Simulation summary

[BLYP] Ir₅CrSc₆ in Immm, No. 71, at 6 GPa: net magnetic moment = 0.2 μB/atom
[BEEF-vdW] TiSn2SSe5 in P3m1, on the lattice of HfSn2SSe5: mean electron effective mass = 0.36 m_e
[PBEsol+D3(BJ)] β-acetonitrile (C₂H₃N), at 3 GPa: volume = 8 Å³/atom; vs experiment: C2H3N (Cmc21) at ambient pressure: volume = 10.74 Å³/atom (206 K, diffraction)
[r²SCAN] Cu₂Cr in I4/mmm, No. 139 (remark: not the ground state; doubtful): density = 8.713 g/cm³, mean distance to the nearest neighbour = 2.406 Å, lattice constant a = 2.406 Å, lattice constant c = 11.80 Å, mean distance from the Cr site to its 12 nearest neighbours = 2.541 Å
[HSE] MgBaSeSO₈ in R3, No. 146, at 7.5 GPa: change in volume = -10.88 %
[r2SCAN+rVV10] TiWCoCu in Pm: net magnetic moment = 0.2 μB/atom
[r²SCAN] δ-VPO₅, uniaxial strain ∥ [001]: -1%: hole mass (harmonic mean over directions) = 4.151 m_e, energy relative to the unstrained cell = 0.719 meV/atom, uniaxial stress, positive in tension = -1.788 GPa
[GGA-PBEsol] NiRb₄O₄ in C2/m, No. 12: formation energy = -1.1 eV/atom
[HSEsol] NaKPH in P3m1, No. 156: computed band gap = 1.7 eV
[PBEsol+DMFT] Ta2Ti3C2N3 in P3m1: largest lasting moment of a d shell in the paramagnet = 0.214 μB, largest instantaneous moment of a d shell = 1.449 μB, mass enhancement of the quasiparticles = 1.161
[PET-OMat-S (machine-learned potential)] Nb3CrAl2C2 in P3m1: formation energy = -0.4 eV/atom
[DFT-LDA] Pt4CoCu5 in C2/m (remark: doubtful: it includes the strain energy of another functional's geometry): formation energy = 0.0 eV/atom
[PET-OMAD-S (machine-learned potential)] Ga₂V₃HfC₂ in P3m1, No. 156: volume = 13 Å³/atom
[HSEsol] Sn₂TiZrSe₂ in P4mm, No. 99, at 4 GPa: computed band gap = 0.0 eV
[PET-OMat-S (machine-learned potential)] TaMnNiRh in I-4m2, on the lattice of TaMnIrRh (remark: doubtful: it relaxed to a cell whose proportions differ from the given one's by over 8%): bulk modulus = 139 GPa
[HSE] ZrSrTeO₆ in P312, No. 149, at 3 GPa: computed band gap = 4.7 eV